DFT results

Crystal & Space group & Case & expt. & Method & Remark & Result \\
\hline
Ag2SnAsSe4 & P1 & neutral Se interstitial, 32-atom cell & - & HISS & doubtful: the cells may differ in a second way, such as a distortion that only some of them made, so their differences needn't come from the stated change & electronic DOS in a window of about ±0.4 eV centered on the Fermi energy 0.154 states/eV per atom \\
Co6NbW & P-6m2 & - & - & HSE03 & - & electronic DOS in a window of about ±0.4 eV centered on the Fermi energy 0.603 states/eV per atom \\
AlC2STi4 & P-6m2 & neutral Al vacancy, 32-atom host supercell, chemical potentials taken from the elemental phases & - & OFR2 & doubtful: it includes the strain energy of another functional's geometry & E_form 2.9 eV \\
Br2HY & R3m & neutral H self-interstitial, 28 atoms/cell & - & rVV10 & - & total spin moment ms of the cell 0.985 μB; maximum local spin moment 0.062 μB \\
Al5Pd2Zr & - & (100) thin film, roughly 10 angstroms thick, using the ordered phase's crystallographic axes, outermost aluminum atoms replaced by gallium & - & HSE06 & - & electronic DOS in a window of about ±0.2 eV centered on the Fermi energy 0.287 states/eV per atom \\
CoIr3(11-20) surface & R-3m & film thickness 6.7 Å & - & HSE06 & doubtful: it includes the strain energy of another functional's geometry & surface energy per unit area 2.8 J m-2 \\
Ge2Ru2Sr(100) surface & I4/mmm & film thickness 8.6 Å & - & LDA & - & electronic DOS in a window of about ±0.2 eV centered on the Fermi energy 0.618 states/eV per atom \\
Y6Rh5Cu & Cmmm & (010) surface, 7.2 Å film & - & HSE06 & - & work function Φ 3.5 eV \\
Al4Ga3P6Sb & R3m & - & - & PBEsol & - & electronic DOS in a window of about ±0.4 eV centered on the Fermi energy 0.072 states/eV per atom \\
CoP2Ru(001) surface & P2_1/m & film thickness 17.3 Å & - & r²SCAN+rVV10 & - & work function Φ 5.3 eV \\
Bi2Te3-type In2Te3 & R-3m & Se-on-In substitution, 1/14 substitution & - & BEEF-vdW & doubtful: it includes the strain energy of another functional's geometry & ΔE_sub 1.0 eV \\
Sc8C3O & R-3m & Ta substituting for Sc (next to 3 C), 1 in 16 & - & HSE06 & - & ΔE_sub 0.1 eV \\
ScCu2Si & Cmcm & (001) surface, 6.3 Å film & - & HISS & doubtful: it includes the strain energy of another functional's geometry & surface energy per unit area 1.6 J m-2 \\
Pt2PdSn6 & P-3m1 & (10-10) surface, 15.7 Å film & - & HSE06 & - & calculated electronic band gap 0.0 eV \\
Sn2Si5C2Ge5 & P1 & - & - & LDA & - & electronic DOS in a window of about ±0.4 eV centered on the Fermi energy 0.119 states/eV per atom \\
ordered Ge1.5Si2.5C3 & Cm & neutral Ge vacancy (next to 3 C), 42-atom host supercell, chemical potentials taken from the elemental phases & - & r2SCAN & - & E_form 2.3 eV \\
In3SSe2 & P3m1 & neutral Se vacancy (site 1 of 4), 48 atoms/cell & - & HSE06+D3(BJ) & - & calculated largest gap near EF 0.874 eV; calculated occupied-unoccupied gap 0.874 eV \\
Ag6InAl & R-3 & Mg substituting for In, 1 in 4 & - & PBEsol & doubtful & ΔE_sub -0.4 eV \\
C3Lu2N6 & R32 & - & volume 15.16 Å³/atom (293 K, diffraction) & HSE12s & - & V/N 15 Å³/atom \\
MgNbTi2(110) surface & P4/mmm & film thickness 11.7 Å & - & PBEsol & - & work function Φ 4.3 eV \\
Heusler TiFe2Sn & Fm-3m & - & - & PBEsol & doubtful: two programs disagree under PBEsol & 589 nm refractive index 3.889; optical constant k at λ = 589 nm 3.115; optical constant k at λ = 193 nm 1.841 \\
LuO4Ta & P2_1/c & neutral Ta self-interstitial, 48 atoms/cell & - & r2SCAN & - & total spin moment ms of the cell 1 μB; maximum local spin moment 0.202 μB \\
GaTe & R-3m & - & GaTe (P63/mmc): smallest direct gap 1.45 eV (film, optical transmission) & HISS & - & calculated lowest direct bandgap 1.582 eV \\
NiO3Se(100) surface & Pnma & film thickness 11.7 Å & - & r2SCAN & not the ground state & maximum local spin moment 1.708 μB \\